At the DFT (r2SCAN) level, WMn3B4 (space group Pm) shows a volume of 9.1 Å³ per atom.
At the B3LYP level, MgHgO2 (space group R-3m) shows a volume of 13.8 Å³ per atom.
At the r²SCAN+rVV10 level, CdIn4Sb4S (space group Cm) shows a volume of 32.6 Å³ per atom.
According to DFT (r2SCAN), Sr3Pd4In4 (space group I-43m) has a volume of 25.5 Å³ per atom.
According to optB86b-vdW, Sc2SBr2 (space group R-3m) has a volume of 22.5 Å³ per atom.
According to r²SCAN+rVV10, AuIn2PSe2 (space group I-4m2) has a volume of 26.6 Å³ per atom.
According to DFT (r2SCAN), L12 MgAg3 has a volume of 17.5 Å³ per atom. Experimentally, it has a volume of 17.34 Å³/atom (diffraction).
At the DFT (r2SCAN) level, Ce2Ni4AlSi3 (space group P-4m2) shows a volume of 15.5 Å³ per atom.
At the DFT (r2SCAN) level, yavapaiite-type BaTi(PO4)2 shows a volume of 13.9 Å³ per atom.
At the DFT (r2SCAN) level, Zr5Al3N (space group P6_3/mcm) shows a volume of 18.4 Å³ per atom.
According to r²SCAN+rVV10, In2SiTe6 (space group C2/c) has a volume of 37.4 Å³ per atom.
At the r²SCAN+rVV10 level, Sc5S2 (space group C2/c) shows a volume of 20.1 Å³ per atom.
At the DFT (r2SCAN) level, Sc5Hf (space group P-62m) (spin polarization neglected) shows a volume of 24.2 Å³ per atom.
At the optB86b-vdW level, Ta3Te2 (space group I4/mmm) shows a volume of 22.3 Å³ per atom.
According to r²SCAN+U, Na12Co4(CO3)4(PO4)3(SeO4) (space group P1) has a volume of 11.7 Å³ per atom.
At the r²SCAN+rVV10 level, chalcopyrite InGaSb2 shows a volume of 31.4 Å³ per atom.
According to DFT (r2SCAN), Sr4Zr4O11 (space group Pm) has a volume of 14.7 Å³ per atom.
According to r²SCANh, Ag8Ge3SiSe4S8 (space group Cm) has a volume of 23.3 Å³ per atom.
At the r²SCAN+rVV10 level, Na2PdF5 (space group C2/m) shows a volume of 14.4 Å³ per atom.
According to DFT (r2SCAN), KLiMgTe2 (space group P3m1) has a volume of 31.6 Å³ per atom.
According to PBE0, Pb8Ge7WF48 (space group P-1) has a volume of 16.3 Å³ per atom.
At the DFT (r2SCAN) level, Cu11In9 (space group P2/m) shows a volume of 16.6 Å³ per atom.
According to DFT (r2SCAN), Fe3Ir13 (space group Amm2) has a volume of 13.9 Å³ per atom.
At the DFT (r2SCAN) level, Ti4TaC5 (space group I4/mmm) shows a volume of 10.4 Å³ per atom.